First-principles data

Zn2GeSiN4 (Pc) (-3% biaxial strain in the (010) plane) was studied in revPBE+D3(BJ), where its electron band mass equals 0.29 m0.
Within LDA, WMoAs2I2 (P-6m2) is found to have a calculated band-gap energy of 0.00 eV.
In experiments on Ti (Im-3m), the volume is 17.68 Å³/atom (298 K, diffraction). Ti (Im-3m) was studied in MACE-MPA-0 (machine-learned potential), where its mean atomic volume equals 17.0 Å³ per atom.
Experiment gives Ga0.75Al0.25As (alloy, F-43m) a band gap of 1.81 eV (film, 300 K, direct, reflectivity). Ga3AlAs4 (P-4m2) (+2% biaxial strain in the (001) plane) was studied in GW (G0W0 from PBE), where its calculated band-gap energy equals 1.12 eV.
calcite-type NiCO3 (-1% uniaxial strain along [11-20]) was studied in PBEsol (remark: doubtful), where its mh* (harmonic average over directions) equals 3.043 m0.
CSi2O6 (C222) was studied in MACE-MPA-0 (machine-learned potential), where its lowest zone-center optical phonon frequency (negative if imaginary) equals -158.4 1/cm.
Measurements on GeTe (R3m) find an optical gap of 0.8 eV (crystalline, approximate absorption edge, probably Burstein-shifted above the true gap). cubic GeTe (Fm-3m) was studied in PBEsol, where its calculated band-gap energy equals 0.16 eV.
Within PBEsol, Sr2ZrTiO6 (P4/mmm) is found to have an electron band mass of 0.58 m0.
Within PBE, CdZnSSe (P3m1) (-1.5% biaxial strain in the (11-20) plane) is found to have a mh* (harmonic average over directions) of 0.311 m0, a strain-induced change in total energy of 3.049 meV atom⁻¹ and a mean biaxial stress (tension positive) of -1.349 GPa.
CoCu (R-3m) was studied in revPBE, where its formation energy per atom equals 0.14 eV per atom.
Al8P2As3Sb3 (P3m1) (+2.4% uniaxial strain along [0001]) was studied in PBE, where its calculated lowest direct bandgap equals 0.210 eV.
Within optB86b-vdW, PbBi2RuO6 (Pmm2) (at 4 GPa) is found to have a density of states within about 0.2 eV of the Fermi energy of 0.287 states/eV per atom.